CHf2In2 in R-3m, No. 166, +3% biaxial (0001) strain at constant perpendicular cell length; HSE12s; calculated bandgap: 0.0 eV
Bi2FeMnO6 in R-3, No. 148; DFT-LDA; net spin moment: 0.7 μ_B/atom
IrSi2Ti2 in P4/mbm, No. 127; HSE; B0: 204 GPa
Ba2PtCoSb2 in P-6m2; HSEsol; average DOS within approximately ±0.2 eV of the Fermi level: 0.198 states/eV per atom; near-EF spin polarization: -19.18 %; largest local magnetic moment (spin contribution): 2.151 μ_B
AgNbO4Zn in C2, No. 5, C2 ordered phase; PBEsol+U; calculated bandgap: 1.4 eV
Cr4MoTaV2 in Pmmm, No. 47; GGA-PBEsol; lowest q = 0 optical phonon frequency ν_opt (minus sign if imaginary): 131.8 cm^-1
CoIr4Zn in P4/mmm, No. 123, lattice fixed to that of CoPt4Zn; GGA-PBEsol; avg. NN distance rNN: 2.664 Å; Ir-site bond length averaged over the 12 nearest neighbours: 2.704 Å
Au7Cu2 in C2/m, No. 12; MACE-MPA-0 (machine-learned potential); B0: 132 GPa
Ca3Cu2O4Cl2 in I4/mmm, -1% biaxial strain in the (100) plane; r²SCAN; calculated bandgap: 0.0 eV; vs measured: unstrained Ca3Cu2O4Cl2 (I4/mmm): band gap = 1.4 eV (single crystal, 77 K, scanning tunnelling spectroscopy)
Pb2Hg3Te5 in I-4m2; GGA-PBEsol (remark: without LO-TO splitting); ω_max(Γ): 129 cm^-1
Al2AsGaP2 in I4mm, No. 107; rMS-RPBEl; formation energy per atom: -0.2 eV per atom
CoAgAl6 in R-3; PET-OMat-S (machine-learned potential); atomic volume: 19 Å^3/atom
zinc-blende OSr; B3PW91; calculated bandgap: 4.2 eV; vs measured: OSr (Fm-3m): band gap = 5.8 eV
NiRhV2 in P4/mmm, No. 123; HSE; atomic volume: 12 Å^3/atom
CaSb2Sn in I-42d, No. 122; GGA-PBEsol (remark: doubtful: the gap is so narrow that the bands may be crossed or inverted); calculated bandgap: 0.1 eV
Cu4LiPd7 in Pmm2, No. 25; GGA-PBEsol; average DOS within approximately ±0.4 eV of the Fermi level: 0.784 states/eV per atom